| crystal | space group | system | theory | remark | CBM depth below vacuum [eV] | expt. |
|---|---|---|---|---|---|---|
| CaF2 | Fm-3m | (311) surface, 8.2 Å film | DFT-PBEsol | - | 1.42 | - |
| SrO2 | - | (100)-cut slab, ca. 10 Å thick, outermost oxygen exchanged for sulfur | DFT-r2SCAN | - | 3.27 | - |
| HgCd2MgTe4 | - | (11-20)-cut slab, ca. 9 Å thick, outermost tellurium exchanged for sulfur | DFT (LDA) | - | 4.86 | - |
| ZnPbSeTe | P3m1, #156 | two-dimensional structure, 3L | HSEsol | doubtful | 4.54 | - |
| (11-20) LiSbO3 surface | R-3c, #167 | 7.8 Å thick layer | DFT-r2SCAN | - | 5.96 | - |
| (010) In4NP2As surface | Cm, #8 | 6.0 Å thick layer | DFT-HSE06 | - | 4.17 | - |
| W2S3Te | Cm, #8 | two-dimensional structure, 2L | DFT (LDA) | doubtful | 5.40 | - |
| BaSe2O5 | C2/c, #15 | two-dimensional structure, 2L | TASK | - | 2.24 | - |
| (001) IrAsTe surface | P213, #198 | 9.2 Å thick layer | BLYP | - | 4.31 | - |
| (11-20) InSiO3 surface | P-31m, #162 | 7.1 Å thick layer | HISS | - | 4.03 | - |
| ZnO | R3m | (11-20) surface, 4.8 Å film | HISS | - | 3.38 | ZnO (P63mc): electron affinity = 4.38 eV ((11-20) face) |
| Pb2O3 | - | (001)-cut slab, ca. 9 Å thick, outermost lead exchanged for tin | DFT-HSE06 | - | 4.38 | - |